According to PET-MAD-S 1.6 (machine-learned potential), ZrIn3 (space group I4/mmm) has a lowest optical phonon at the zone centre (negative if imaginary) of 86.38 cm⁻¹.
At the r²SCAN level, SnHg2SiAs4 (space group I-4) (+1% isotropic strain within the (001) plane) shows a lattice constant a of 6.085 Å, a lattice constant c of 11.43 Å, a density of 6.650 g/cm³, a mean distance to the nearest neighbour of 2.484 Å, a shortest distance from Sn to its first shell of neighbours of 2.634 Å and a longest distance from Sn to its first shell of neighbours of 2.634 Å.
At the PET-OMat-S (machine-learned potential) level, HgAl4Sb4S (space group R3m) shows a volume of 29.6 Å³ per atom.
According to HSE12s, LaFr3F6 (space group I4/m) has a computed band gap of 7.37 eV.
According to HISS, CdCN2 (cadmium cyanamide) (space group I-42d) has a computed band gap of 4.49 eV.
At the HSE level, Sn2Au2MgSr (space group P-3m1) shows a volume of 24.1 Å³ per atom.
According to BEEF-vdW, Ni3N (space group P6322) (-1.2% biaxial strain in the (10-10) plane) has a density of states within about 0.2 eV of the Fermi level of 0.633 states/eV per atom, an energy relative to the unstrained cell of 2.343 meV/atom and a mean in-plane stress, positive in tension of -3.183 GPa.
According to GGA-PBEsol, Zn8S3SeTe4 (space group P3m1) has an elastic constant C33 of 117.7 GPa, an elastic constant C44 of 21.61 GPa, a Poisson's ratio (Hill average) of 0.305, a longitudinal speed of sound in a polycrystal of 4.225 km/s, a transverse speed of sound in a polycrystal of 2.239 km/s and an elastic Debye temperature of 258.8 K.
According to AM05, Ga4Al2PAs5 (space group Pmm2) has a formation energy of -0.36 eV per atom.
According to r2SCAN+D4, CuAgB2S2Se2 (space group C2) has a mean electronic relative permittivity of 8.086 and a long-wavelength refractive index (mean over directions) of 2.844.
At the LDA level, L12 Co3Pt shows an elastic constant C12 of 210.7 GPa, an elastic constant C44 of 183.2 GPa, a largest spin moment on one atom of 1.648 μB, a Poisson's ratio (Hill average) of 0.290, a longitudinal speed of sound in a polycrystal of 5.621 km/s and a transverse speed of sound in a polycrystal of 3.058 km/s.
According to WC, Sr3SbBr3 (space group Pm-3m) has a volume of 36.6 Å³ per atom.
According to r2SCAN+SOC, L10 PtCo (space group P4/mmm) (uniaxial strain ε = -2.4% along [110]) has a magnetic moment of 1.22 μB per atom. Experiment gives unstrained PtCo (P4/mmm) a net moment of 1.2 μB/atom.
At the r²SCAN level, Nb5TaK2O16 (space group P1) (remark: doubtful) shows an electron effective mass of 1.74 electron masses.
At the LDA level, Al3Cu2RhZr3 (space group P-62m) shows a computed band gap of 0.00 eV.
According to r2SCAN+D3(BJ), LiI (space group P-3m1) (+0.5% uniaxial strain along [1-100]) has a volume of 31.9 Å³ per atom. Measurements on unstrained LiI (Fm-3m) find a volume of 27.00 Å³/atom (diffraction).
At the PBEsol+SOC level, PtPdSi (space group F-43m) shows a computed band gap of 0.00 eV.
According to SCAN+rVV10, SbSeBr (antimony selenobromide) (space group P63mc) (in the unit cell of SbSeCl) has a computed band gap of 0.91 eV. Experiment gives unstrained SbSeBr (SbSI type, Pnma) a band gap of 1.84 eV.
At the optPBE-vdW level, D0a Ni3Mo shows a formation energy of -0.10 eV per atom.
According to MS-PBEl, Ga2PN (space group P3m1) has a density of states within about 0.2 eV of the Fermi level of 0.068 states/eV per atom.
According to GGA-PBEsol, Ca6SeTeS4 (space group C2) has a hole mass (harmonic mean over directions) of 0.452 m_e, a shear modulus (Hill average) of 36.52 GPa, a Young's modulus (Hill average) of 89.62 GPa, a highest zone-centre vibration of the computed cell of 271.7 cm⁻¹, an energy of mixing from Ca6SeTe5 and Ca6SeS5 in the C2/m structure of 30.56 meV/atom and a Poisson's ratio (Hill average) of 0.227.
At the GGA-PBEsol level, AuPd2In (space group I4/mmm) shows a resistivity times mean free path, ρλ (in the basal plane) of 15.38 10⁻¹⁶ Ω m², a resistivity times mean free path, ρλ (along c) of 7.937 10⁻¹⁶ Ω m², a Poisson's ratio (Hill average) of 0.372, a longitudinal speed of sound in a polycrystal of 4.137 km/s, a transverse speed of sound in a polycrystal of 1.868 km/s and an elastic Debye temperature of 247.5 K.
According to r²SCAN, AlSb (aluminum antimonide) (uniaxial strain ε = -2% along [111]) has a lattice constant a of 6.160 Å, a density of 4.228 g/cm³, a mean distance to the nearest neighbour of 2.651 Å, a shortest distance from Sb to its first shell of neighbours of 2.651 Å, a longest distance from Sb to its first shell of neighbours of 2.673 Å and a mean transverse strain of 0.425 %. Measurements on unstrained AlSb (F-43m) find a density of 4.26 g/cm³ (300 K). Measurements on unstrained AlSb (zincblende, F-43m) find a = 6.136 Å (298 K).
At the LDA level, Mo2WTiSi8 (space group Pmmm) (remark: doubtful: it includes the strain energy of another functional's geometry) shows a formation energy of -0.53 eV per atom.